Simulation summary

compound	space group	case	experimental value	functional	calculated Eg (direct) [eV]
BrC2Y3	P-3m1	-	-	HSE06@PBE	0.853
ClFPb	F-43m	at the lattice parameters of BaFCl	unstrained ClFPb (P4/nmm): band gap = 5.2 eV (single crystal, reflection spectroscopy)	HSE06@PBE	5.090
CdMg3S6Zn2	P3m1	at the lattice parameters of Mg3CdZn2Se6	-	HSE06@PBE	2.408
B3 zinc(II) oxide	-	-	band gap = 3.27 eV (zinc blende)	r2SCAN meta-GGA	1.058